Calculated properties

1. MoWRh6Al4 [I4/mmm]: PET-OMat-S (machine-learned potential) volume 13.9 A^3/atom
2. tetragonal RhPd₈ [I4/mmm]: r²SCAN unit cell dimension a 8.265 angstrom, lattice constant c 3.895 angstrom
3. hexagonal ZrSe₂ [P6₃/mmc], neutral vacant zirconium site (site 1 of 2), 36-atom simulation cell: GW (G0W0 from r2SCAN) theoretical largest energy gap near the Fermi level 0.562 eV, theoretical gap between the highest occupied and lowest unoccupied levels 0.562 eV; vs experiment: undoped ZrSe2 (P-3m1): band gap 1.12 eV (single crystal, optical absorption)
4. In4GaAs5 [I-4]: PBEsol+D3 (remark: doubtful: it includes the strain energy of another functional's geometry) formation energy per atom -0.22 eV per atom
5. cubic KCuF₃ [Pm3̄m], iron atom occupying a copper lattice site, 1 of 7 replaced: GGA-PBEsol (remark: doubtful: the cells may be in different spin or electronic states, so their differences needn't come from the stated change) ΔE_sub -1.78 eV
6. monoclinic Zr₃S₂Se₄ [C2/m], ultrathin sheet, 2 layers thick: r2SCAN+D3(BJ) energy of cleavage 0.36 J/m^2
7. (100)-oriented orthorhombic TaNb₂Mo₃ surface [Cmm2], 9.6-Å-thick slab: HSE DOS near E_F (about ±0.2 eV) 0.806 states/eV per atom
8. monoclinic ordered Cd₀.₂₅Hg₀.₇₅O [Pm]: RPA@r2SCAN formation energy per atom -0.57 eV per atom
9. PdAu2In6 [Immm], (001) surface, 13.7 Å film: r²SCAN mean distance to the closest neighbouring atom 2.786 angstrom, vertical distance between the film's topmost and bottommost nuclei 11.51 angstrom, minimum interatomic distance 2.754 angstrom
10. WMo2Se2Te4 [P-6m2], Sb substituting for W, 1 in 4: rVV10 ΔE_sub 2.59 eV
11. hexagonal ZrIrAs [P6̄m2]: rMS-RPBEl (remark: doubtful: it includes the strain energy of another functional's geometry) formation energy per atom -0.89 eV per atom
12. MgCdZn4O6 [P3], neutral Zn vacancy (site 2 of 2), 36-atom cell: r2SCAN+D4 total spin magnetic moment of the cell 2 μ_B, largest on-site spin moment 0.325 μ_B
13. wolframite-type ScNbO4 [P2/c], V substituting for Nb, 25% V: HSE theoretical largest energy gap near the Fermi level 4.078 eV, theoretical gap between the highest occupied and lowest unoccupied levels 4.078 eV; vs experiment: ScNbO4 (P2/c): optical gap 4.8 eV (from a fit with excitons, not a Tauc plot, at room temperature, by diffuse reflectance, on a powder)
14. kapellasite (H₆Cu₃ZnO₆Cl₂): HSE theoretical largest energy gap near the Fermi level 3.796 eV, theoretical gap between the highest occupied and lowest unoccupied levels 3.796 eV, largest on-site spin moment 0.769 μ_B
15. (110)-oriented orthorhombic RbPS₃ surface [Immm], 5.4-Å-thick slab: r²SCAN E_vac − E_VBM 5.48 eV
16. Ir2Co2NiAl5 [P2/m], (110) surface, 5.3 Å film: BEEF-vdW WF 4.68 eV